[SevenNet-l3i5 (machine-learned potential)] Ta2IrAl3 (P63/mmc): elastic constant C44 = 53.93 GPa, Poisson's ratio (Hill average) = 0.357, longitudinal speed of sound in a polycrystal = 4.814 km/s, transverse speed of sound in a polycrystal = 2.268 km/s, elastic Debye temperature = 304.3 K
[optB88-vdW] LuSSeTl (P-6m2) (remark: doubtful: the cell isn't fully relaxed): hole mass (harmonic mean over directions) = 0.308 m_e
[TPSS] Be4CdTe5 (I-4m2): formation energy = -0.34 eV/atom
[PET-OMat-S (machine-learned potential)] Cd3Hg2S7Zn2 (R3m): formation energy = -0.52 eV/atom
[PET-MAD-S 1.6 (machine-learned potential)] Pb2SeTe (Pmm2), +1.6% uniaxial strain along [010] (remark: without LO-TO splitting): highest zone-center phonon frequency = 88 cm-1
[r2SCAN+D3(BJ)-ATM] AgGaSO5 (C2/c): mean electron effective mass = 0.41 m_e
[N12] NbOs3 (Pm-3m): density of states within about 0.2 eV of the Fermi level = 1.059 states/eV per atom, mean Fermi velocity = 4.881 10⁵ m/s
[SCAN+rVV10] IKO6Pt (P312), +0.75% biaxial strain in the (11-20) plane: energy relative to the unstrained cell = 0.180 meV/atom, mean in-plane stress, positive in tension = 0.750 GPa
[r2SCAN] Fe3PbSn2 (Amm2): density of states within about 0.4 eV of the Fermi level = 0.527 states/eV per atom, spin polarisation near the Fermi level = -16.92 %, highest zone-centre vibration of the computed cell = 251.8 cm⁻¹, largest spin moment on one atom = 2.702 μB, energy of mixing from FeSn and FePb in the P6/mmm structure = 15.96 meV/atom
[GAM] BPt3Zr (Pm-3m): lowest optical phonon at the zone centre (negative if imaginary) = -42.69 cm⁻¹
[HISS] AlCoPtZr (F-43m) (remark: not the ground state): volume = 15.6 Å³/atom
[BLYP+D3(BJ)] Zn3S2Se (I-4m2), -1% biaxial strain in the (100) plane: energy relative to the unstrained cell = 1.887 meV/atom, mean in-plane stress, positive in tension = -1.276 GPa
[PBEsol+DMFT] Ti6GaSb (Pm-3): computed band gap = 0.00 eV
[DD-r2SCANH] open-framework Si (Si24) (Cmcm), +1% biaxial strain in the (010) plane, other dimensions held: computed smallest direct gap = 1.183 eV; vs experimental value: unstrained Si (Cmcm): smallest direct gap = 1.39 eV (powder, optical absorption edge)
[optB88-vdW] Sc2Ni2Sn (Immm): density of states within about 0.2 eV of the Fermi level = 0.692 states/eV per atom
[HSE06] gallium(II) oxide (Immm), +4.5% biaxial strain in the (001) plane: computed smallest direct gap = 2.432 eV
[PBEsol] BaCuNi (P-6m2): lowest optical phonon at the zone centre (negative if imaginary) = 91.21 cm⁻¹, resistivity from phonons at 300 K (in the basal plane) = 11.45 μΩ cm, resistivity from phonons at 300 K (along c) = 28.61 μΩ cm, electron-phonon coupling constant λ = 0.155, electrons' mean free path at 300 K = 12.27 nm
[r2SCAN+D3(BJ)-ATM] BaBiO6P (P312): volume = 14.5 Å³/atom
[PBEsol] Hf2Co (I4/mcm): density of states within about 0.2 eV of the Fermi level = 1.066 states/eV per atom, shear modulus (Hill average) = 33.19 GPa, Young's modulus (Hill average) = 92.41 GPa, elastic constant C11 = 197.5 GPa, elastic constant C12 = 175.0 GPa, elastic constant C13 = 84.15 GPa
[HSE03] NiSiV (C2/m), on the lattice of TaNiSi: computed band gap = 0.00 eV
[PBEsol] AlB (R3m): resistivity times mean free path, ρλ (in the basal plane) = 10.09 10⁻¹⁶ Ω m², resistivity times mean free path, ρλ (along c) = 7.546 10⁻¹⁶ Ω m²
[HSE06] S4TeZn5 (I-4m2) (remark: doubtful: it includes the strain energy of another functional's geometry): formation energy = -0.86 eV/atom
[r2SCAN] CaCl2Hg (R-3m), +3.38% shear strain between [0001] and [11-20]: computed smallest direct gap = 3.663 eV
[r2SCAN] WN2 (Fd-3m) (remark: without LO-TO splitting): highest zone-center phonon frequency = 1251 cm-1